AlGa2N3 (#9), -1% uniaxial strain along [100]; PBE0@PBE; calculated energy gap 4.48 eV [lab value: AlGa2N3 (alloy, P63mc): band gap 4.09 eV (film, photoluminescence peak)]
delta-H3AlO3, +1% biaxial strain in the (001) plane; LDA; calculated energy gap 5.52 eV
SrO (P63/mmc), on the lattice of BaO; PBE; calculated energy gap 2.25 eV [lab value: unstrained SrO (Fm-3m): band gap 5.77 eV]
W3MoSe7Te (Cm), +3.38% shear strain between [001] and [010]; rVV10; calculated energy gap 0.83 eV
WMoS2Se2 (#156); r2SCAN+D3(BJ); calculated energy gap 0.95 eV [lab value: WMoS2Se2 (alloy, P63/mmc): optical gap 1.74 eV (nanostructure, UV-Vis absorbance)]
3R-WS2; rev-vdW-DF2; calculated energy gap 0.99 eV [lab value: optical gap 2.07 eV (3R)]
Fe2CuNi5 (#47), +1% biaxial strain in the (001) plane; r2SCAN; calculated energy gap 0.00 eV
WC-type NbN (P-6m2), -0.5% uniaxial strain along [0001]; PBE; calculated energy gap 0.00 eV [lab value: unstrained NbN (phase not stated): band gap 0 eV (a metal, no gap)]
BaNa2S2 (#164); PBEsol; calculated energy gap 2.91 eV
Pt4VSi3 (Pm); revTPSS; calculated energy gap 0.00 eV
2H-SnS2 (P-3m1), -0.8% biaxial strain in the (0001) plane; PBE0; calculated energy gap 2.79 eV [lab value: unstrained SnS2 (berndtite, P-3m1): band gap 2.1 eV]
SnSSe, sheet, on the lattice of MoSSe; r2SCAN; calculated energy gap 0.00 eV